Calculated properties

Calculations on SrY2Te4 (P2/m) with HSE yield an a of 7.547 angstrom, a lattice parameter b of 4.450 angstrom, a length of lattice vector c of 8.075 angstrom, a density ρ of 4.981 g/cm³, a mean nearest-neighbor separation of 3.094 angstrom and an interaxial angle β in the conventional cell of 107.5 °. Calculations on TeAsI (P3m1) with r2SCAN+D3(BJ) yield an a of 4.043 angstrom, a length of lattice vector c of 6.759 angstrom, a density ρ of 5.717 g/cm³ and a mean nearest-neighbor separation of 2.877 angstrom. Experiment gives ZnCu2SiS4 (Pmn21) a = 7.437, b = 6.4, c = 6.139 Å (single crystal, 296 K, single-crystal X-ray diffraction, on the paper's own axes) and a density of 3.964 g/cm³ (orthorhombic, calculated from X-ray cell). With r²SCAN, we obtain for wurtz-stannite ZnCu2SiS4 an a of 7.312 angstrom, a lattice parameter b of 6.410 angstrom, a length of lattice vector c of 6.115 angstrom, a density ρ of 4.042 g/cm³ and a mean nearest-neighbor separation of 2.199 angstrom. Calculations on Rh5Ag2 (I4/mmm) (+1% [001] uniaxial strain) with r²SCAN yield an a of 2.712 angstrom, a length of lattice vector c of 28.05 angstrom, a density ρ of 11.75 g/cm³, a mean nearest-neighbor separation of 2.672 angstrom, a minimum distance from Ag to its nearest neighbors of 2.712 angstrom and a d_max from Ag to its first coordination shell of 2.960 angstrom.